- face-centered cubic Pd: r²SCAN, Reuss's bound at 300 K bulk modulus 171 GPa; vs expt.: bulk modulus 180.8 GPa (300 K)
- YAl2 (Fd-3m): r²SCAN+D3 bulk modulus 88 GPa; vs expt.: bulk modulus 80 GPa
- AlTi4N3 (P63/mmc): RPBE bulk modulus 188 GPa; vs expt.: bulk modulus 185 GPa (sound velocities)
- ilmenite TiFeO3: HSE06+D3 (remark: D3 may have made this false; near a switch in D3) bulk modulus 197 GPa; vs expt.: bulk modulus 177 GPa (ilmenite, single crystal, isothermal, K' assumed 4, diamond anvil cell XRD)
- MnSiO3 clinopyroxene: r²SCAN+U, Reuss's bound, as under hydrostatic pressure bulk modulus 69 GPa; vs expt.: bulk modulus 102 GPa (clinopyroxene P21/c)
- rock salt CeS: LAK bulk modulus 74 GPa; vs expt.: bulk modulus 82 GPa (powder, isothermal, static compression)
- hexagonal Fe2P: rVV10 bulk modulus 204 GPa; vs expt.: bulk modulus 165 GPa (powder)
- Ti2AlC MAX phase (P63/mmc): vdW-DF2 bulk modulus 123 GPa; vs expt.: bulk modulus 144 GPa (MAX phase)
- LaPO4 (P21/c): BEEF-vdW bulk modulus 99 GPa; vs expt.: bulk modulus 125 GPa (single crystal, high-pressure single-crystal X-ray diffraction)
- pyrite-type PtSb2 (Pa-3): AM05 bulk modulus 120 GPa
- rhombohedral AlLaO3 (R-3c, #167): vdW-DF-cx bulk modulus 194 GPa; vs expt.: bulk modulus 177 GPa (rhombohedral perovskite, XRD)
- YAB (YAl3(BO3)4) (R32): LDA bulk modulus 210 GPa